Relaxed structures from a DFT study of interstitial Au in Te (P3121)

They can include metastable forms and reference structures, such as a clean host or a free molecule. Learned potentials proposed many of the starting structures, and made any amorphous part.

A periodic cell (AuTe54, charge +1), relaxed in r2SCAN+rVV10 with forces of up to 0.11 eV/Å left:
55
Lattice="-13.4167 0 0 -6.7084 -11.6192 0 -6.7084 3.8731 11.8911" pbc="T T T"
Te -9.572 -8.815 0.011
Te -5.086 -8.736 0.005
Te -11.764 -4.936 0.019
Te -7.326 -4.94 0.011
Te -5.066 -1.073 0
Te -0.657 -1.086 0.011
Au -16.178 -10.027 0.796
Te -7.814 -7.739 2.002
Te -12.143 -7.648 2.04
Te -5.543 -3.86 1.996
Te -14.486 -3.836 1.991
Te -10.004 -3.85 1.996
Te -12.331 -0.029 2.015
Te -3.283 -0.003 1.982
Te -16.723 -7.528 2.085
Te -7.755 -0.082 2.096
Te -16.247 -2.815 3.945
Te -11.777 -2.824 3.949
Te -13.98 -6.651 3.967
Te -9.56 -6.705 3.959
Te -18.54 -6.644 4.022
Te -7.302 -2.872 3.975
Te -14.05 1.019 3.962
Te -5.038 1.019 3.955
Te -9.532 0.973 4.05
Te -9.599 -8.87 5.903
Te -18.469 -8.829 5.944
Te -14.021 -8.801 5.95
Te -20.74 -4.958 6.002
Te -16.252 -4.932 5.965
Te -11.794 -4.946 5.956
Te -18.492 -1.089 5.956
Te -14.045 -1.091 5.966
Te -9.558 -1.079 6.001
Te -21.139 -7.819 7.829
Te -16.667 -7.745 7.921
Te -12.235 -7.737 7.924
Te -14.469 -3.862 7.941
Te -10.01 -3.882 7.919
Te -18.891 -3.832 7.913
Te -16.683 -0.005 7.923
Te -12.234 -0.001 7.934
Te -7.741 0.049 7.945
Te -22.921 -6.818 9.72
Te -11.751 -2.777 9.843
Te -20.638 -2.696 9.822
Te -18.434 -6.731 9.86
Te -14.004 -6.713 9.883
Te -16.241 -2.829 9.887
Te -18.447 1.021 9.884
Te -14.004 1.024 9.892
Te -9.537 1.094 9.885
Te -20.521 -4.746 11.833
Te -16.333 2.734 11.823
Te -9.564 -1.004 11.885

A periodic cell (AuTe54, charge +1), relaxed in r2SCAN+rVV10:
55
Lattice="-13.4167 0 0 -6.7084 -11.6192 0 -6.7084 3.8731 11.8911" pbc="T T T"
Te -16.207 -4.916 0.041
Te -13.996 -1.079 0.018
Te -16.606 -7.926 1.902
Te -7.898 -7.771 1.901
Te -5.712 -3.727 1.887
Te -3.305 0.122 1.931
Te -12.267 -7.708 1.972
Te -10.006 -3.859 1.974
Te -14.36 -3.815 1.973
Te -12.188 -0.022 1.998
Te -7.75 -0.008 1.953
Te -18.638 -7.23 3.813
Te -13.997 -6.684 3.946
Te -9.573 -6.676 3.904
Au -17.581 -4.867 3.913
Te -16.052 -2.692 3.949
Te -7.397 -2.732 3.933
Te -9.49 0.993 3.936
Te -5.082 1.115 3.892
Te -11.732 -2.83 3.956
Te -13.954 0.985 3.973
Te -14.006 -8.804 5.947
Te -9.597 -8.808 5.907
Te -7.335 -4.888 5.915
Te -5.084 -1.007 5.899
Te -11.75 -4.934 5.972
Te -13.933 -1.062 6.028
Te -9.524 -1.088 5.973
Te -18.437 -9.065 6.074
Te -16.093 -5.019 6.178
Te -21.209 -7.752 7.873
Te -12.209 -7.733 7.924
Te -9.902 -3.886 7.93
Te -18.972 -3.842 7.9
Te -16.727 0.046 7.893
Te -7.705 0.01 7.929
Te -16.634 -7.767 7.972
Te -12.154 0.015 8.012
Te -14.307 -3.764 8.074
Te -22.934 -6.709 9.842
Te -18.493 -6.709 9.818
Te -13.975 -6.71 9.886
Te -11.633 -2.885 9.943
Te -20.711 -2.781 9.861
Te -16.228 -2.772 9.869
Te -9.476 1.024 9.91
Te -18.472 1.06 9.867
Te -14.032 1.073 9.875
Te -16.371 -4.952 11.826
Te -14.146 -1.093 11.795
Te -25.164 -5.062 11.868
Te -20.765 -4.922 11.871
Te -18.511 -1.065 11.885
Te -16.266 2.79 11.866
Te -11.795 2.864 11.852

A periodic cell (AuTe54, charge +1), relaxed in r2SCAN+rVV10:
55
Lattice="-13.4167 0 0 -6.7084 -11.6192 0 -6.7084 3.8731 11.8911" pbc="T T T"
Te -16.213 -5.033 0.048
Te -5.125 -1.141 0
Te -16.637 -7.778 1.903
Te -7.842 -7.8 1.924
Te -5.564 -3.791 1.927
Te -3.323 0.026 1.933
Te -12.249 -7.77 1.978
Te -9.989 -3.896 1.97
Te -14.385 -3.839 1.955
Te -12.171 -0.029 1.987
Te -7.765 -0.011 1.978
Te -18.557 -6.697 3.645
Te -16.152 -2.571 3.746
Te -9.526 -6.724 3.913
Te -11.731 -2.853 3.934
Te -7.324 -2.784 3.909
Te -13.974 0.993 3.915
Te -9.526 1.017 3.948
Te -5.081 1.068 3.936
Te -13.96 -6.755 3.956
Te -18.55 -9.031 5.928
Te -22.95 -8.838 5.926
Au -17.15 -6.758 5.859
Te -7.311 -4.929 5.9
Te -9.525 -1.107 5.949
Te -5.074 -1.046 5.912
Te -13.953 -8.866 5.97
Te -11.74 -4.955 5.956
Te -16.041 -4.386 5.99
Te -13.959 -1.067 5.954
Te -21.125 -7.79 7.886
Te -12.123 -7.781 7.93
Te -18.967 -3.865 7.908
Te -9.896 -3.908 7.902
Te -16.689 0.004 7.903
Te -7.713 -0.048 7.928
Te -12.184 -0.051 7.953
Te -14.204 -3.727 8.081
Te -16.592 -7.913 8.166
Te -22.88 -6.748 9.843
Te -18.469 -6.76 9.901
Te -13.856 -6.741 9.916
Te -20.702 -2.885 9.884
Te -11.672 -2.899 9.902
Te -16.169 -2.768 9.889
Te -9.48 0.9 9.929
Te -18.448 1.012 9.873
Te -13.99 1.011 9.861
Te -16.316 -4.947 11.822
Te -25.164 -5.05 11.865
Te -20.734 -5.026 11.883
Te -18.493 -1.106 11.879
Te -14.048 -1.099 11.873
Te -20.682 2.759 11.888
Te -16.246 2.771 11.877

A periodic cell (AuTe54, charge +1), relaxed in r2SCAN+rVV10:
55
Lattice="-13.4167 0 0 -6.7084 -11.6192 0 -6.7084 3.8731 11.8911" pbc="T T T"
Te -18.416 -8.802 0.036
Te -11.783 -4.922 0.015
Te -13.98 -1.085 0.044
Te -16.191 -4.906 0.062
Te -16.538 -7.786 1.985
Te -12.279 -7.731 1.991
Au -6.542 -6.026 2.012
Te -9.962 -3.865 1.974
Te -14.379 -3.83 2.03
Te -5.441 -3.623 2.022
Te -12.159 -0.015 2.011
Te -7.769 0.035 1.964
Te -3.353 0.007 1.957
Te -8.112 -8.115 2.092
Te -11.69 -2.832 3.942
Te -5.085 1.054 3.934
Te -18.252 -6.814 4.028
Te -13.992 -6.694 3.97
Te -9.713 -6.735 4.02
Te -16.113 -2.76 3.991
Te -7.274 -2.717 3.964
Te -13.948 0.92 4.009
Te -9.498 1.038 3.955
Te -7.314 -4.893 5.908
Te -9.662 -8.86 5.966
Te -14.018 -8.82 5.983
Te -16.194 -4.905 5.996
Te -11.742 -4.93 5.977
Te -13.98 -1.145 5.989
Te -9.525 -1.079 5.972
Te -5.094 -1.067 5.953
Te -18.444 -8.944 6.05
Te -21.26 -7.666 7.867
Te -16.647 -7.747 7.947
Te -18.958 -3.841 7.917
Te -16.714 0.014 7.938
Te -12.17 0.056 7.942
Te -12.213 -7.733 7.966
Te -14.459 -3.883 8.002
Te -9.928 -3.84 7.956
Te -7.724 0.018 7.956
Te -13.97 1.214 9.746
Te -18.496 -6.647 9.807
Te -13.965 -6.722 9.932
Te -22.98 -6.631 9.875
Te -16.31 -2.859 9.87
Te -20.714 -2.783 9.891
Te -11.697 -2.827 9.923
Te -18.465 1.065 9.892
Te -9.462 1.055 9.928
Te -14.185 -0.975 11.648
Te -16.52 -5.083 11.773
Te -11.842 2.867 11.819
Te -20.756 -4.927 11.872
Te -16.267 2.85 11.871

A periodic cell (AuTe117, charge +1), relaxed in r2SCAN+rVV10:
118
Lattice="11.1806 11.6192 5.9455 -11.1806 11.6192 -5.9455 -6.7084 11.6192 11.8911" pbc="T T T"
Te -9.976 11.64 -3.979
Te -7.503 7.921 -3.781
Te -7.29 12.68 -1.983
Te -9.543 16.538 -1.983
Te -5.079 16.533 -1.997
Te -5.009 8.77 -1.946
Te -5.03 6.679 0.038
Te -0.578 6.712 0.011
Te -2.839 10.515 0.026
Te -7.278 10.607 0.008
Te -0.664 14.262 0.037
Te -9.546 14.459 0.004
Te -5.057 14.467 -0.001
Te -11.762 18.303 0.027
Te -7.302 18.319 0.004
Te -2.839 18.378 -0.024
Te -0.591 22.262 -0.023
Te -14.442 19.428 1.93
Te -1.026 3.876 1.99
Te 3.418 3.881 1.979
Te -3.24 7.746 2.012
Te 1.208 7.746 1.992
Te -1.048 11.533 2.007
Te -5.495 11.646 1.98
Te 3.446 11.587 1.993
Te -12.223 15.483 2.006
Te -7.752 15.5 1.974
Te -3.251 15.495 1.957
Te -9.981 19.34 2.011
Te -5.514 19.367 1.975
Te -1.061 19.407 1.968
Te -3.267 23.247 1.979
Te 1.252 15.314 2.228
Te -16.215 20.721 3.752
Te -7.307 12.698 3.921
Te -2.818 12.674 3.949
Te -5.052 16.566 3.914
Te -2.84 20.416 3.946
Te -2.816 4.912 3.974
Te -5.043 8.823 3.96
Te -0.577 8.768 3.99
Te 3.883 8.775 3.966
Te 1.655 12.522 4.028
Te 6.117 12.669 3.966
Te -9.529 16.534 3.965
Te -0.601 16.542 4.028
Te 3.981 16.534 4.009
Te -11.768 20.419 3.978
Te -7.294 20.41 3.971
Te 1.702 20.456 4.02
Te -5.05 24.286 3.968
Te -0.585 24.275 3.951
Te -7.349 10.601 5.904
Te -2.823 10.601 5.939
Te -9.527 14.451 5.945
Te -5.059 14.488 5.903
Te -7.295 18.336 5.949
Te -2.834 18.325 5.928
Te -0.6 22.203 5.943
Te -13.957 22.305 5.934
Te -7.305 26.066 5.913
Te 1.666 10.483 6.027
Te 6.115 10.592 5.954
Te 3.915 14.448 5.969
Te -0.601 14.452 5.982
Te 8.37 14.458 5.951
Te -11.742 18.355 5.97
Te 1.678 18.354 5.962
Te -9.521 22.209 5.957
Te -5.06 22.218 5.962
Te -2.827 26.061 5.963
Te -1.039 11.634 7.919
Te -5.568 11.671 7.874
Te -7.734 15.497 7.911
Te -3.294 15.517 7.906
Te 1.191 15.498 7.939
Te 5.696 15.506 7.944
Te -9.922 19.354 7.923
Te -5.507 19.375 7.928
Te -1.048 19.37 7.911
Te 3.449 19.393 7.941
Te -7.739 23.23 7.94
Te 1.19 23.24 7.917
Te -12.186 23.282 7.935
Te -3.277 23.252 7.944
Te -10.081 27.059 7.874
Te -5.502 27.107 7.852
Te 3.454 11.61 7.961
Te -7.441 28.166 9.655
Te -7.343 12.721 9.905
Te -2.838 12.726 9.873
Te 1.645 12.662 9.917
Te -9.504 16.53 9.903
Te 3.884 16.549 9.902
Te -5.082 16.554 9.895
Te -0.62 16.554 9.89
Te -7.284 20.404 9.912
Te -2.827 20.412 9.893
Te 1.628 20.442 9.884
Te -9.558 24.216 9.923
Te -5.077 24.281 9.927
Te -0.592 24.282 9.908
Te -2.805 28.134 9.932
Te -0.671 14.443 11.838
Au -5.992 28.17 11.848
Te -5.074 14.479 11.883
Te -2.839 18.332 11.886
Te 1.606 18.352 11.866
Te 6.124 18.365 11.878
Te -5.048 22.19 11.896
Te -0.6 22.204 11.891
Te -2.772 26.057 11.92
Te -4.833 30.529 11.931
Te 3.365 19.461 13.807
Te -1.054 19.363 13.866
Te 1.18 23.252 13.868
Te -0.975 27.104 13.882
Te 1.6 20.466 15.839

A periodic cell (AuTe117, charge +1), relaxed in r2SCAN+rVV10:
118
Lattice="11.1806 11.6192 5.9455 -11.1806 11.6192 -5.9455 -6.7084 11.6192 11.8911" pbc="T T T"
Te -9.974 11.611 -3.978
Te -7.288 12.663 -1.965
Te -9.545 16.515 -1.985
Te -5.101 16.535 -1.997
Te -4.927 8.819 -1.914
Te -5.014 6.734 0.044
Te -0.584 6.696 0.012
Te -2.806 10.541 0.033
Te -7.278 10.593 0.009
Te -9.544 14.452 -0.006
Te -5.061 14.473 -0.007
Te -11.755 18.305 0.031
Te -7.313 18.336 -0.006
Te -2.876 18.386 -0.022
Te -0.577 22.215 -0.017
Te -0.518 14.18 0.227
Te -1.059 3.874 1.996
Te 3.403 3.863 1.967
Te 1.209 7.717 1.996
Te -3.241 7.758 2.034
Te -5.503 11.639 1.978
Te 3.448 11.61 2.004
Te -12.223 15.486 2.001
Te -7.766 15.512 1.964
Te -3.29 15.504 1.978
Te -14.31 19.369 1.953
Te -9.966 19.363 2.006
Te -5.509 19.373 1.967
Te -1.062 19.361 1.952
Te -3.257 23.233 1.977
Te -1.014 11.599 2.052
Te 1.253 15.461 2.064
Te 3.619 19.453 2.135
Te -7.307 12.728 3.916
Te -5.08 16.551 3.94
Te -2.825 20.397 3.943
Te -0.586 24.249 3.947
Te -2.835 4.927 3.976
Te -5.05 8.803 4.002
Te -0.558 8.758 3.995
Te 3.846 8.794 3.971
Te -2.835 12.693 3.994
Te 1.669 12.652 3.996
Te 6.096 12.691 3.973
Te -9.548 16.534 3.959
Te -0.576 16.531 3.985
Te 3.914 16.567 3.981
Te -11.745 20.399 3.995
Te -7.299 20.399 3.957
Te 1.69 20.415 3.992
Te -5.048 24.258 3.956
Te -7.336 10.673 5.883
Te -9.555 14.462 5.938
Te -5.09 14.463 5.915
Te -7.294 18.328 5.939
Te -2.841 18.321 5.921
Te -5.056 22.186 5.939
Te -0.594 22.189 5.935
Te -7.293 25.998 5.88
Te -2.836 26.075 5.95
Te -2.804 10.614 5.956
Te 1.648 10.582 5.979
Te 6.089 10.617 5.958
Te -0.58 14.469 5.966
Te 3.875 14.478 5.955
Te 8.345 14.463 5.951
Te -11.724 18.348 5.991
Te 1.675 18.344 5.954
Te -9.524 22.215 5.964
Te -13.925 22.253 6.021
Te -5.426 26.897 7.832
Te -5.549 11.64 7.9
Te -1.035 11.628 7.945
Te -7.768 15.492 7.919
Te -3.312 15.477 7.907
Te 1.206 15.5 7.93
Te 5.671 15.51 7.931
Te -5.493 19.353 7.919
Te -1.055 19.361 7.9
Te 3.428 19.376 7.945
Te -7.721 23.216 7.935
Te -3.251 23.196 7.92
Te 1.188 23.239 7.914
Te -10.097 27.08 7.861
Te 3.429 11.634 7.951
Te -9.9 19.376 7.95
Te -12.147 23.293 7.984
Au -6.525 29.983 9.743
Te -7.44 27.56 9.8
Te -2.858 12.632 9.914
Te -7.322 12.663 9.899
Te 1.623 12.661 9.925
Te -9.532 16.531 9.916
Te -5.086 16.514 9.897
Te -0.634 16.537 9.872
Te 3.893 16.511 9.924
Te -7.261 20.382 9.917
Te -2.837 20.387 9.898
Te 1.584 20.407 9.866
Te -9.517 24.216 9.939
Te -5.015 24.188 9.927
Te -0.598 24.268 9.899
Te -2.806 28.137 9.939
Te -4.861 32.049 9.98
Te -0.691 14.454 11.827
Te 1.477 18.296 11.795
Te -5.102 14.453 11.884
Te -2.871 18.315 11.88
Te 6.168 18.388 11.93
Te -5.033 22.143 11.922
Te -0.618 22.204 11.884
Te -2.802 26.068 11.911
Te -4.864 29.963 12.023
Te 3.139 19.573 13.75
Te -1.107 19.369 13.866
Te 1.151 23.264 13.869
Te -1.023 27.123 13.883
Te 1.462 20.515 15.88

A periodic cell (AuTe54, charge +1), relaxed in r2SCAN+rVV10:
55
Lattice="-13.4167 0 0 -6.7084 -11.6192 0 -6.7084 3.8731 11.8911" pbc="T T T"
Te -5.231 -8.891 0.042
Te -14.052 -1.133 0.015
Te -5.048 -1.099 0.024
Te -13.95 -8.929 0.11
Te -9.549 -8.853 0.071
Te -11.696 -4.919 0.086
Te -7.29 -4.902 0.066
Te -9.527 -1.154 0.054
Te -16.824 -7.708 1.931
Te -12.155 -7.778 2.032
Te -14.516 -3.915 1.974
Te -5.436 -3.831 2.017
Te -12.268 -0.032 1.996
Te -7.73 0.031 1.997
Te -3.243 -0.004 2.01
Te -7.763 -7.741 2.051
Te -9.988 -3.865 2.096
Te -9.549 1.191 3.812
Te -18.512 -6.662 3.946
Te -14.027 -6.718 3.877
Te -9.495 -6.702 4.023
Te -11.857 -2.867 3.957
Te -16.236 -2.819 3.953
Te -7.171 -2.731 3.955
Te -14.005 1.033 3.961
Te -4.985 1.045 3.976
Te -9.677 -0.96 5.778
Te -18.513 -8.794 5.941
Te -14.048 -8.815 5.906
Te -12.066 -5.084 5.871
Te -22.93 -8.824 6.008
Te -16.286 -4.95 5.956
Te -20.576 -4.754 6.036
Te -14.03 -1.073 5.973
Te -18.367 -1.029 6.002
Au -8.405 -2.589 7.646
Te -16.704 -7.76 7.92
Te -12.295 -7.805 7.926
Te -12.215 -0.014 7.942
Te -7.803 0.062 7.884
Te -21.142 -7.728 7.973
Te -18.615 -3.856 8.019
Te -14.504 -3.89 7.959
Te -16.595 0.037 7.993
Te -10.46 -4.215 8.09
Te -14.038 -6.763 9.896
Te -18.418 -6.738 9.909
Te -18.404 1.04 9.918
Te -13.944 1.045 9.914
Te -9.549 1.04 9.893
Te -22.941 -6.826 9.961
Te -20.418 -2.927 10.027
Te -16.207 -2.839 9.955
Te -12.013 -2.846 10.002
Te -9.592 -1.115 11.863

A periodic cell (AuTe54, charge +1), relaxed in r2SCAN+rVV10:
55
Lattice="-13.4167 0 0 -6.7084 -11.6192 0 -6.7084 3.8731 11.8911" pbc="T T T"
Te -18.48 -8.751 0.047
Te -7.323 -4.925 0.038
Te -5.148 -1.059 0.021
Te -9.563 -1.038 0.021
Te -14.506 -3.616 1.734
Te -12.044 -7.819 1.825
Te -3.328 0.186 1.916
Te -16.74 -7.739 2.038
Te -7.714 -7.696 2.015
Te -9.943 -3.823 2.002
Te -5.523 -3.834 2.008
Te -7.785 0.026 2.01
Te -12.232 0.057 1.998
Te -16.307 -2.455 3.706
Te -9.506 -6.672 3.943
Te -11.733 -2.816 3.942
Te -7.297 -2.803 3.95
Te -14.013 1.09 3.936
Te -5.08 1.1 3.95
Te -13.69 -7.027 3.993
Te -18.514 -6.772 4.011
Au -15.173 -4.826 4.016
Te -9.551 1.03 3.975
Te -14.111 -1.061 5.917
Te -18.617 -8.947 5.984
Te -9.566 -8.779 5.96
Te -11.736 -4.908 5.982
Te -7.337 -4.913 5.967
Te -9.608 -1.1 5.955
Te -5.091 -1.009 5.951
Te -14.046 -8.997 6.118
Te -16.385 -5.179 6.303
Te -16.702 0.05 7.927
Te -12.323 -0.033 7.926
Te -16.821 -7.931 8.033
Te -21.211 -7.711 7.951
Te -12.211 -7.74 7.956
Te -14.508 -3.878 7.955
Te -19 -3.821 7.963
Te -9.99 -3.816 7.961
Te -7.827 0.029 7.96
Te -13.983 -6.562 9.829
Te -22.965 -6.661 9.899
Te -18.543 -6.71 9.922
Te -20.724 -2.798 9.925
Te -11.781 -2.758 9.894
Te -16.258 -2.732 9.881
Te -18.453 1.081 9.894
Te -14.027 1.06 9.91
Te -9.639 1.12 9.862
Te -7.308 3.001 11.844
Te -20.711 -4.95 11.885
Te -16.242 -4.857 11.869
Te -18.432 -1.031 11.889
Te -9.605 -1.024 11.861

A periodic cell (AuTe117, charge +1), relaxed in r2SCAN+rVV10:
118
Lattice="11.1806 11.6192 5.9455 -11.1806 11.6192 -5.9455 -6.7084 11.6192 11.8911" pbc="T T T"
Te -9.972 11.603 -3.99
Te -5.071 8.791 -1.998
Te -7.284 12.619 -2.016
Te -9.509 16.526 -2.012
Te -5.057 16.533 -2.002
Te -5.066 6.71 -0.01
Te -0.585 6.698 0.011
Te -7.292 10.552 -0.011
Te -2.846 10.558 -0.012
Te -0.662 14.341 0.013
Te -9.482 14.43 -0.041
Te -5.067 14.459 -0.028
Te -11.701 18.316 -0.018
Te -7.279 18.309 0.01
Te -2.826 18.349 -0.01
Te -0.598 22.264 -0.031
Te -11.998 15.33 1.801
Te 3.463 3.845 1.965
Te -1.015 3.85 1.964
Te -3.278 7.745 1.957
Te 1.207 7.715 1.993
Te -5.513 11.617 1.959
Te -1.067 11.586 1.965
Te 3.39 11.58 2.029
Te -7.705 15.494 1.972
Te -3.306 15.517 1.953
Te -9.938 19.327 1.996
Te 3.417 19.314 2.046
Te -5.506 19.366 1.976
Te -1.097 19.41 1.998
Te -3.277 23.229 1.983
Te 1.1 15.277 2.084
Te -16.294 20.746 3.708
Te -2.797 4.902 3.935
Te -5.088 8.822 3.901
Te -7.302 12.682 3.931
Te -2.842 12.772 3.882
Te -9.5 16.515 3.949
Te -5.085 16.592 3.93
Te -0.574 24.266 3.942
Te -0.578 8.787 3.965
Te 3.888 8.766 3.975
Te 1.591 12.639 4.014
Te 6.103 12.647 3.978
Te -0.643 16.49 3.993
Te 3.86 16.501 4
Te -11.737 20.373 3.955
Te -7.295 20.41 3.967
Te -2.876 20.436 3.98
Te 1.628 20.404 3.986
Te -5.066 24.285 3.97
Te -7.322 10.627 5.93
Te -2.825 10.729 5.873
Te -9.524 14.442 5.946
Te -5.065 14.503 5.924
Te 8.343 14.456 5.95
Te -7.278 18.327 5.949
Te -14.029 22.187 5.909
Te -9.525 22.177 5.949
Te -0.581 22.191 5.935
Te -2.774 26.044 5.89
Te 1.665 10.529 5.999
Te 6.123 10.559 5.957
Te -0.601 14.42 5.986
Te 3.882 14.422 5.984
Te -11.729 18.306 5.954
Te -2.83 18.339 5.952
Te 1.63 18.316 5.961
Te -5.063 22.218 5.963
Te -7.281 26.069 5.976
Te -3.279 7.957 7.664
Te -1.04 11.611 7.919
Te -5.58 11.795 7.881
Te -7.754 15.498 7.927
Te -3.279 15.492 7.933
Te 1.188 15.469 7.944
Te 5.676 15.478 7.931
Te 3.427 19.343 7.928
Te -9.975 19.354 7.927
Te -5.499 19.354 7.937
Te -1.037 19.355 7.932
Te -12.22 23.192 7.883
Te -7.747 23.216 7.93
Te -3.262 23.227 7.937
Te 1.239 23.188 7.91
Te -9.974 27.101 7.923
Te 3.449 11.569 7.951
Te -5.505 27.078 7.954
Te 1.657 12.637 9.915
Te -2.823 12.675 9.896
Te -7.377 12.768 9.92
Te -9.545 16.546 9.903
Te -5.066 16.538 9.912
Te -0.602 16.522 9.918
Te 3.88 16.527 9.919
Te -7.29 20.398 9.913
Te -2.823 20.395 9.912
Te 1.652 20.39 9.921
Te -5.061 24.233 9.928
Te -0.542 24.198 9.901
Te -9.552 24.259 9.891
Te -2.525 27.727 9.926
Au -3.951 29.971 9.922
Te -7.301 28.082 9.953
Te 6.072 18.336 11.783
Te -0.581 14.44 11.893
Te -5.046 14.452 11.886
Te -2.822 18.319 11.901
Te 1.652 18.308 11.909
Te -5.083 22.15 11.896
Te -0.576 22.152 11.907
Te -2.826 25.804 12.078
Te -5.192 29.758 12.217
Te -1.031 19.343 13.881
Te 3.44 19.382 13.867
Te 1.184 23.236 13.88
Te -1.059 27.036 13.941
Te 1.648 20.418 15.836

A periodic cell (AuTe54, charge +1), relaxed in HSE06:
55
Lattice="-13.4167 0 0 -6.7084 -11.6192 0 -6.7084 3.8731 11.8911" pbc="T T T"
Te -13.97 -1.041 0.011
Te -16.153 -4.898 0.058
Te -16.636 -7.944 1.916
Te -7.918 -7.778 1.913
Te -5.811 -3.648 1.864
Te -3.334 0.062 1.95
Te -12.282 -7.739 1.964
Te -14.324 -3.859 1.973
Te -10.054 -3.855 1.974
Te -12.221 -0.02 1.991
Te -7.793 0.001 1.952
Te -18.609 -7.29 3.827
Au -17.673 -4.878 3.779
Te -13.959 -6.733 3.943
Te -9.558 -6.723 3.912
Te -7.44 -2.736 3.942
Te -9.485 0.967 3.944
Te -5.058 1.051 3.905
Te -11.73 -2.851 3.963
Te -15.999 -2.815 4.008
Te -13.943 0.966 3.963
Te -13.994 -8.78 5.949
Te -9.572 -8.784 5.913
Te -7.345 -4.845 5.912
Te -5.091 -0.995 5.91
Te -11.742 -4.895 5.981
Te -9.521 -1.053 5.986
Te -13.905 -1.012 6.02
Te -18.378 -9.029 6.112
Te -16.016 -4.864 6.084
Te -21.235 -7.753 7.875
Te -12.25 -7.736 7.921
Te -9.947 -3.881 7.94
Te -19.024 -3.831 7.882
Te -16.769 0.025 7.89
Te -7.753 -0.002 7.941
Te -16.666 -7.753 7.969
Te -12.191 0.004 8.025
Te -14.304 -3.777 8.083
Te -22.917 -6.734 9.841
Te -18.475 -6.698 9.816
Te -13.961 -6.733 9.889
Te -20.694 -2.819 9.864
Te -16.209 -2.817 9.867
Te -18.465 1.035 9.861
Te -14.033 1.025 9.87
Te -9.461 0.98 9.932
Te -11.597 -2.896 9.961
Te -16.338 -4.904 11.82
Te -14.146 -1.063 11.819
Te -11.78 2.935 11.842
Te -25.13 -5.031 11.864
Te -20.738 -4.893 11.868
Te -18.496 -1.021 11.877
Te -16.245 2.835 11.862

A periodic cell (AuTe54, charge +1), relaxed in DD-RSH-CAM:
55
Lattice="-13.4167 0 0 -6.7084 -11.6192 0 -6.7084 3.8731 11.8911" pbc="T T T"
Te -13.984 -1.067 0.016
Te -16.165 -4.908 0.054
Te -5.802 -3.648 1.848
Te -16.618 -7.944 1.917
Te -7.903 -7.781 1.911
Te -3.317 0.068 1.946
Te -12.266 -7.732 1.964
Te -10.033 -3.857 1.972
Te -14.316 -3.844 1.979
Te -12.202 -0.023 1.997
Te -7.773 0.004 1.95
Te -18.62 -7.284 3.821
Au -17.678 -4.863 3.812
Te -13.967 -6.711 3.946
Te -9.567 -6.705 3.91
Te -7.444 -2.716 3.932
Te -9.492 0.987 3.942
Te -5.068 1.077 3.902
Te -16.002 -2.77 4.004
Te -11.733 -2.835 3.963
Te -13.951 0.976 3.971
Te -14.001 -8.797 5.948
Te -9.585 -8.802 5.913
Te -7.357 -4.86 5.91
Te -5.099 -1.005 5.91
Te -11.746 -4.917 5.979
Te -9.529 -1.069 5.985
Te -13.913 -1.037 6.029
Te -18.397 -9.054 6.102
Te -16.017 -4.878 6.104
Te -21.217 -7.753 7.874
Te -12.224 -7.739 7.922
Te -9.918 -3.884 7.937
Te -19.008 -3.829 7.884
Te -16.746 0.028 7.891
Te -7.726 0.001 7.937
Te -16.643 -7.751 7.957
Te -12.171 0.008 8.033
Te -14.281 -3.78 8.089
Te -22.926 -6.716 9.841
Te -18.481 -6.687 9.807
Te -13.967 -6.723 9.889
Te -20.704 -2.796 9.865
Te -16.22 -2.806 9.872
Te -18.473 1.049 9.863
Te -9.465 1.002 9.927
Te -14.049 1.05 9.87
Te -11.605 -2.889 9.961
Te -16.354 -4.937 11.825
Te -14.169 -1.083 11.811
Te -11.794 2.911 11.837
Te -25.142 -5.058 11.867
Te -20.751 -4.911 11.867
Te -18.506 -1.048 11.875
Te -16.258 2.814 11.862
